{"formula": "InAl₂GaS₆", "sg": "R3", "case": "under biaxial strain of +1.2% in the (112̄0) plane", "xc": "LDA", "atomic volume [A^3/atom]": 18.3}
{"formula": "CdB2I8", "sg": "P-3m1", "case": "on the lattice of ZnB2I8", "xc": "PBEsol+D3(BJ)", "computed bandgap energy [eV]": 0.66}
{"formula": "Cs₂ScTlCl₆", "sg": "Fm3̄m", "case": "under biaxial strain of +1.6% in the (001) plane", "xc": "LDA", "m_e* [m0]": 1.28}
{"formula": "Heusler TiCo₂Sn", "sg": "Fm3̄m", "experiment": "formation enthalpy -154 kJ/mol (powder, 298 K, high-temperature direct synthesis calorimetry)", "xc": "PET-OMat-S (machine-learned potential)", "formation energy [eV/atom]": -0.38}
{"formula": "Li₂CaSi", "sg": "Pm3̄m", "xc": "MACE-MPA-0 (machine-learned potential)", "polycrystalline shear wave velocity [km s⁻¹]": 3.123, "Debye temperature from elastic wave velocities [K]": 380.3}
{"formula": "ZrSe₂", "case": "ultrathin sheet", "xc": "rev-vdW-DF2", "E_vac − E_VBM [eV]": 5.63}
{"formula": "AgCuCl₂", "sg": "P3m1", "case": "under biaxial strain of -1.2% in the (0001) plane", "xc": "GFN1-xTB (tight binding)", "lowest optical phonon frequency at Γ (imaginary shown as negative) [cm-1]": 41.04}
{"formula": "NiBi", "sg": "P6₃/mmc", "case": "lattice fixed to that of NiSb", "xc": "PBE", "DOS near E_F (about ±0.2 eV) [states/eV per atom]": 0.516, "mean Fermi velocity ⟨v_F⟩ [10⁵ m/s]": 7.022, "maximum spin magnetic moment on a single atom [Bohr magnetons]": 0.000}
{"formula": "ThO₂", "sg": "Pnma", "experiment": "ThO2 (fluorite, Fm-3m): formation enthalpy -292 kcal/mol", "xc": "PBEsol", "formation energy [eV/atom]": -3.83}
{"formula": "SnSiC2", "sg": "P3m1", "case": "-3% uniaxial strain along [0001]", "xc": "HSE06@PBE", "computed lowest direct bandgap [eV]": 3.006}
{"formula": "double perovskite Ba₂CaMoO₆", "xc": "PBE+U", "computed bandgap energy [eV]": 2.30}
{"formula": "BaLuO₂I", "sg": "Cmcm", "xc": "r²SCAN+D3(BJ)", "computed lowest direct bandgap [eV]": 3.341}